Calculations on Ti2NbPd8 [C2/m] with r²SCAN yield a lattice constant a of 13.97 Å, a lattice constant b of 3.963 Å, a lattice constant c of 6.390 Å, a density of 10.35 g/cm³, a mean distance to the nearest neighbour of 2.646 Å and a β of the conventional cell of 109.4 °. Calculations on a neutral O vacancy (site 2 of 3) in KTaO3 [Cmmm] (40-atom cell, from the pure elements) with LDA (remark: doubtful: it includes the strain energy of another functional's geometry) yield a formation energy of 6.53 eV. Calculations on rhombohedral F1 Ge1 Sr1(11-20) [R-3m, No. 166] (8.1 Å thick film) with WC (remark: doubtful: it includes the strain energy of another functional's geometry) yield a surface energy of 0.67 J/m². With r²SCAN, we obtain for hexagonal Rh1 Sb2 Sr6(10-10) [P-62m, No. 189] (7.5 Å thick film) a surface energy of 0.48 J/m². With r2SCAN+rVV10, we obtain for Co substituting for Ag (next to 4 Ag, 5 Al and 4 Cu) in Ag3CuAl3 [I4mm] (1 in 15) a substitution energy of -0.16 eV. With HISS, we obtain for tetragonal Al2 Ge1 Te1 [I-42d, No. 122] a calculated widest gap near the Fermi level of 1.857 eV and a calculated gap between filled and empty levels of 1.857 eV. With HSE, we obtain for tetragonal Hf1 Mo1 Ni1 Ti1(110) [P4mm, No. 99] (6.7 Å thick film) (remark: doubtful: it includes the strain energy of another functional's geometry) a surface energy of 2.22 J/m². With PBEsol+DMFT, we obtain for ScTi2Fe3 [P4/mmm] a largest lasting moment of a d shell in the paramagnet of 0.191 μB, a largest instantaneous moment of a d shell of 1.681 μB and a mass enhancement of the quasiparticles of 1.349. With GGA-PBEsol, we obtain for a neutral Sb vacancy in ScSbO4 [I41md] (24-atom cell) a calculated widest gap near the Fermi level of 1.721 eV and a calculated gap between filled and empty levels of 0.000 eV. Calculations on a neutral interstitial fluorine atom in orthorhombic Al1 Mg1 O4 Sc1 [Imma, No. 74] (periodic cell with 28 atoms) with GGA-PBEsol yield a net spin moment of the cell of 1 μB and a largest spin moment on one atom of 0.413 μB. With HISS, we obtain for rhombohedral Eu1 Rb1 S2(11-20) [R-3m, No. 166] (8.3 Å thick film) (remark: doubtful: this k-mesh is coarse for a metal) an electron affinity of 3.39 eV. With HSE12s, we obtain for monoclinic Fe3 Ni8(110) [C2/m, No. 12] (9.5 Å thick film) (remark: doubtful: the run may have ended in a false, metastable or unconverged electronic or spin state) a net magnetic moment of 1.63 μB per atom. Calculations on tetragonal Ba1 La2 Mn1 S5 [I4/mcm, No. 140] with B1WC (remark: not the ground state) yield a calculated widest gap near the Fermi level of 1.640 eV, a calculated gap between filled and empty levels of 1.640 eV and a largest spin moment on one atom of 4.159 μB. Experimentally, Ba1 La2 Mn1 S5 (I4/mcm) has an ordered moment of 4.21 μB (for Mn, at 7 K, by neutron diffraction, on a powder). With r2SCAN+rVV10, we obtain for orthorhombic Bi1 Mn1 O3(001) [Pnma, No. 62] (8.1 Å thick film) a net magnetic moment of 0.80 μB per atom. With rMS-RPBEl, we obtain for monoclinic Bi3 Ge4 In1 Te10 [Pm, No. 6] a density of states within about 0.4 eV of the Fermi level of 0.232 states/eV per atom. With PET-MAD-S 1.6 (machine-learned potential), we obtain for tetragonal Al3 Ni1 Rh2(110) [P4/mmm, No. 123] (4.2 Å thick film) a surface energy of 2.03 J/m².